DFT results

[SCAN] w-BN in P63mc: average volume per atom = 5.9 Å3/atom [measured: BN (F-43m): volume 5.91 Å³/atom (diffraction)]
[PET-MAD-S 1.6 (machine-learned potential)] Sc3InN4 in I4/mmm, +2% biaxial strain in the (001) plane: average volume per atom = 12.0 Å3/atom
[PBE+D3(BJ)] orthorhombic Se3 Te1 W2 in Imm2: average volume per atom = 21.1 Å3/atom
[DFT (PBEsol)] trigonal As1 Si1 Ta1 in P3212: average volume per atom = 15.3 Å3/atom [measured: As1 Si1 Ta1 (P4/nmm): volume 16.03 Å³/atom (diffraction)]
[CHGNet 0.3.0 (machine-learned potential)] β-NbRu: average volume per atom = 16.2 Å3/atom [measured: volume 16.14 Å³/atom (diffraction)]
[SevenNet-l3i5 (machine-learned potential)] KNa2AsO4 in I-42m: average volume per atom = 15.8 Å3/atom
[vdW-DF-cx] CdI2-type SnSe2: average volume per atom = 25.8 Å3/atom [measured: volume 25.73 Å³/atom (diffraction)]
[PET-OMat-S (machine-learned potential)] cubic Au1 Co1 Mo1 Ru1 in F-43m, at 2 GPa: average volume per atom = 14.7 Å3/atom
[DFT (PBE)] V2S5 in I4/mmm, at 1.5 GPa: average volume per atom = 28.4 Å3/atom
[PET-OMat-S+D3(BJ) (machine-learned potential)] rhombohedral Cd1 Cl2 in R-3m, +0.75% uniaxial strain along [1-100]: average volume per atom = 25.3 Å3/atom [measured: unstrained Cd1 Cl2 (R-3m): volume 24.94 Å³/atom (diffraction)]
[DFT (PBEsol)] trigonal Br12 Pt1 Rb4 Sn1 in P-3m1: average volume per atom = 34.4 Å3/atom
[rigid-ion Morse (force field)] cubic SrTiO3, +3% uniaxial strain along [001]: average volume per atom = 12.2 Å3/atom [measured: unstrained SrTiO3 (Pm-3m): volume 11.85 Å³/atom (diffraction)]
[DFT (PBEsol)] anatase TiO2 in I41/amd: average volume per atom = 11.3 Å3/atom [measured: volume 11.17 Å³/atom (diffraction)]
[PBE+U] Mn3Cr4O6F6 in I-43m: average volume per atom = 15.7 Å3/atom
[MACE-MPA-0 (machine-learned potential)] monoclinic Co1 Cu2 Ni3 Sn2 in Pm, +0.8% biaxial strain in the (010) plane: average volume per atom = 13.4 Å3/atom
[DFT (PBEsol)] monoclinic Ge3 S1 Se4 Sn2 in Cm: average volume per atom = 23.3 Å3/atom